Simulation summary

compound & symmetry & system & method & theoretical band gap [eV] & experiment \\
\hline
CaAu$_{2}$AgZn$_{2}$ & #164 & - & hybrid DFT (HSE06) & 0.00 & - \\
Zn$_{4}$Al & #166 & - & HSEsol & 0.00 & - \\
CrMoC & #46 & - & DFT (r2SCAN) & 0.00 & - \\
YRh2B2C & I4/mmm & (100) surface, 3.7 Å film & HISS+SOC & 0.00 & - \\
H$_{2}$P$_{2}$ZrO$_{6}$ & #147 & atomically thin sheet, 2 layers & HISS & 7.41 & - \\
ordered Cd$_{0.6}$Zn$_{0.4}$Se$_{0.4}$Te$_{0.6}$ (1 0 0) surface & #44 & 8.7 Å film & HSE12s & 2.16 & - \\
In2GaAlN2P2 & P1 & - & DFT (r2SCAN) & 0.00 & - \\
Ba$_{2}$NiCu (11$\bar{2}$0) surface & #160 & 4.3 Å film & HISS & 0.00 & - \\
Pd5Se & C2/m & (010) surface, 6.5 Å film & hybrid DFT (HSE06) & 0.00 & - \\
CmCl$_{3}$ (0001) surface & #176 & 10.3 Å film & HISS & 5.72 & - \\
MoSSe & #59 & atomically thin sheet, 4 layers & HSE06+D3 & 1.56 & MoSSe (Janus 1H monolayer, P3m1): optical gap 1.75 eV (monolayer, 77 K, photoluminescence) \\
Pb$_{2}$HgS$_{2}$I$_{2}$ (0 1 0) surface & #12 & 8.9 Å film & hybrid DFT (HSE06) & 3.05 & - \\
CaLaS$_{2}$ & - & (110)-oriented film, about 12 Å thick ({100} on the underlying cubic axes) & HSEsol & 0.00 & - \\
AgInBi (1 0 0) surface & #71 & 6.2 Å film & hybrid DFT (HSE06) & 0.00 & - \\
NaGeP & #186 & - & HISS & 1.43 & - \\
NaNdO$_{2}$ & #141 & - & DFT-PBEsol & 0.00 & - \\